Calculated properties

SevenNet-0+D3(BJ) (machine-learned potential) run on ordered Hf0.75Zr0.25O2 (Amm2), (001) biaxial strain, ε = -0.75% finished: average volume per atom = 11.0 Å³ per atom
DFT (PBE) run on AlScO3 (Pm-3m) finished: average volume per atom = 9.7 Å³ per atom; vs expt.: AlScO3 (Pnma): volume 9.30 Å³/atom (283 K, diffraction)
DFT (PBEsol) run on CuGaS2 (copper thiogallate) (P3m1), (0001) biaxial strain, ε = -1% finished: average volume per atom = 18.5 Å³ per atom; vs expt.: unstrained CuGaS2 (I-42d): volume 18.72 Å³/atom (diffraction)
DFT (PBEsol) run on Cs2Cu2TiSe4 (P42/mcm), pressure: 1.5 GPa finished: average volume per atom = 25.3 Å³ per atom; vs expt.: Cs2Cu2TiSe4 (P42/mcm) at ambient pressure: volume 27.08 Å³/atom (153 K, diffraction)
DFT (PBEsol) run on KTaO3 (R3m) finished: average volume per atom = 12.7 Å³ per atom; vs expt.: KTaO3 (Pm-3m): volume 12.69 Å³/atom (298 K, diffraction)
DFT (PBE) run on Li2RhPtGa4 (R-3m), (0001) biaxial strain, ε = +2% finished: average volume per atom = 14.9 Å³ per atom
SevenNet-l3i5 (machine-learned potential) run on IrCu (Cmmm) finished: average volume per atom = 13.9 Å³ per atom
PET-OMat-S (machine-learned potential) run on YSc4N5 (C2/m), (001) biaxial strain, ε = +1% finished: average volume per atom = 12.4 Å³ per atom
SevenNet-0 (machine-learned potential) run on wurtzite indium monoarsenide finished: average volume per atom = 29.6 Å³ per atom; vs expt.: InAs (F-43m): volume 27.79 Å³/atom (diffraction)
SevenNet-l3i5 (machine-learned potential) run on Pb7S6Se (R3m) finished: average volume per atom = 36.6 Å³ per atom
PBE+D3(BJ) run on CuZnS2 (P-4m2) finished: average volume per atom = 18.3 Å³ per atom
DFT (PBE) run on Ag3Au5 (I4/mmm), (110) biaxial strain, ε = -1% finished: average volume per atom = 17.7 Å³ per atom
DFT (PBEsol) run on ordered Cd0.25Zn0.75Te (Cm), (001) biaxial strain, ε = -2.25% finished: average volume per atom = 28.7 Å³ per atom
r2SCAN meta-GGA run on Si8CGe7 (Amm2), -2% uniaxial strain along [100] finished: average volume per atom = 19.4 Å³ per atom
PET-OMAD-S (machine-learned potential) run on PbHg3SeTe3 (P4/mmm) finished: average volume per atom = 27.6 Å³ per atom
DFT (PBEsol) run on InGaO3 (R-3), under uniaxial strain of +1% in the [1-100] direction finished: average volume per atom = 11.2 Å³ per atom; vs expt.: unstrained InGaO3 (P63/mmc): volume 11.42 Å³/atom (diffraction)
DFT (PBE) run on scheelite lanthanum orthoniobate, (001) biaxial strain, ε = -1% finished: average volume per atom = 14.2 Å³ per atom; vs expt.: unstrained LaNbO4 (C2/c): volume 13.95 Å³/atom (diffraction)
PW91 run on zinc-blende hafnium(IV) carbide finished: average volume per atom = 16.2 Å³ per atom
DFT-LDA run on BiTeF (P63mc) finished: average volume per atom = 26.0 Å³ per atom
MACE-MPA-0 (machine-learned potential) run on T′-phase neodymium copper oxide, (001) biaxial strain, ε = -3% finished: average volume per atom = 13.4 Å³ per atom; vs expt.: unstrained Nd2CuO4 (I4/mmm): volume 13.53 Å³/atom (diffraction)
PET-OMat-S (machine-learned potential) run on GeSi2P4 (P21/m) finished: average volume per atom = 22.6 Å³ per atom
MACE-MPA-0 (machine-learned potential) run on La3Al3N2O6 (Cm) finished: average volume per atom = 15.4 Å³ per atom
DFT (PBEsol) run on KAg2PS4 (I-42m), (100) biaxial strain, ε = +2% finished: average volume per atom = 22.3 Å³ per atom; vs expt.: unstrained KAg2PS4 (I-42m): volume 22.56 Å³/atom (diffraction)
DFT (PBEsol) run on RuCoNi (P21/m), (100) biaxial strain, ε = +1.5% finished: average volume per atom = 11.7 Å³ per atom
DFT (PBEsol) run on hcp elemental lithium finished: average volume per atom = 20.4 Å³ per atom; vs expt.: volume 21.34 Å³/atom (78 K, diffraction)
SevenNet-0 (machine-learned potential) run on Pb3GeTe4 (P4/mmm) finished: average volume per atom = 33.5 Å³ per atom
GFN1-xTB (tight binding) run on ordered In0.5Ga0.375Al0.125N (Pm) finished: average volume per atom = 14.8 Å³ per atom
DFT-LDA run on wurtzite aluminium nitride (P63mc), (10-10) biaxial strain, ε = +0.8% finished: average volume per atom = 10.3 Å³ per atom; vs expt.: unstrained AlN (P63mc): volume 10.43 Å³/atom (diffraction)
DFT (PBEsol) run on Cu3TaSe3S (R3m), (11-20) biaxial strain, ε = +1.5% finished: average volume per atom = 21.9 Å³ per atom
PBE+U run on EuHfSSe2 (Pnma) finished: average volume per atom = 25.3 Å³ per atom
DFT (PBE) run on ordered YIn0.5Ga2.5 (I4/mmm) finished: average volume per atom = 20.6 Å³ per atom
r2SCAN meta-GGA run on PbNaO2 (P4/mmm) finished: average volume per atom = 13.8 Å³ per atom